First-principles data

barium hydride nitride (R3m), neutral native H interstitial, 28-atom host supercell by DFT-HSE06 => calculated widest gap near the Fermi level 2.121 eV, calculated gap between filled and empty levels 0.000 eV
ZrFeBr6 (C2/m) by DFT-HSE06 (remark: doubtful) => calculated widest gap near the Fermi level 3.401 eV
rhodium(III) fluoride (Fd-3m) by DFT-HSE06 => calculated widest gap near the Fermi level 3.090 eV, calculated gap between filled and empty levels 3.090 eV
ordered Cd0.75Zn0.25S (Cc), neutral missing S atom (site 4 of 4), 32-atom host supercell by DFT-HSE06 => calculated widest gap near the Fermi level 2.425 eV, calculated gap between filled and empty levels 2.425 eV
In7P4As3 (Cm), Hg substituting for In (site 3 of 7), 4.76% Hg by DFT-HSE06 => calculated widest gap near the Fermi level 0.781 eV, calculated gap between filled and empty levels 0.000 eV
BeSe8 (P1), mid pair by HSE12s => calculated widest gap near the Fermi level 0.910 eV, calculated gap between filled and empty levels 0.910 eV
ordered Mg0.5Zn0.5Ga2O4 (R3m), Al on the Ga site (4-fold site), sublattice concentration 1/16 by HISS => calculated widest gap near the Fermi level 5.202 eV, calculated gap between filled and empty levels 5.202 eV [expt.: undoped Mg0.5Zn0.5Ga2O4 (alloy, Fd-3m): band gap = 4.75 eV (optical absorption)]
InHS (P-1) by HSE06+D3(BJ) => calculated widest gap near the Fermi level 2.507 eV, calculated gap between filled and empty levels 2.507 eV
LiNbO3-type lithium metatantalate, Ga on the Ta site, dopant: Ga, 25% by SOGGA11-X => calculated widest gap near the Fermi level 3.223 eV, calculated gap between filled and empty levels 1.712 eV, net spin moment of the cell 2 μB, largest spin moment on one atom 0.581 μB [expt.: undoped LiTaO3 (R3c): band gap = 4.7 eV]
Cu2ZrS3, As substituting for S (next to 2 Cu and 2 Zr) in a sheet, 1 in 18 by DFT-HSE06 => calculated widest gap near the Fermi level 1.346 eV, calculated gap between filled and empty levels 0.000 eV
Ta2Ba2O7 (Cmcm), Sr on the Ba site (12-fold site), sublattice concentration 1/8 by HISS => calculated widest gap near the Fermi level 5.069 eV, calculated gap between filled and empty levels 5.069 eV
GaIn2As2Sb (I-4m2), Hf on the In site, sublattice concentration 1/10 by DFT-HSE06 => calculated widest gap near the Fermi level 0.635 eV, calculated gap between filled and empty levels 0.000 eV
Sc2InN3 (Pmmm) by GW (G0W0@r2SCAN) => calculated widest gap near the Fermi level 1.734 eV, calculated gap between filled and empty levels 1.734 eV
Sr2CdO3 (Imm2), neutral Cd interstitial, 30-atom cell by PBEsol0 => calculated widest gap near the Fermi level 2.055 eV, calculated gap between filled and empty levels 2.055 eV
Pb4MgSe5 (C2/m), Ga on the Pb site (site 1 of 2), sublattice concentration 1/12 by DFT-HSE06 (remark: doubtful: a missing or small moment may come from starting with too little spin, or none) => calculated widest gap near the Fermi level 0.313 eV, calculated gap between filled and empty levels 0.000 eV, net spin moment of the cell 0.000 μB, largest spin moment on one atom 0.000 μB
CdZnO2 (P2) by DFT-HSE06 => calculated widest gap near the Fermi level 1.447 eV, calculated gap between filled and empty levels 1.447 eV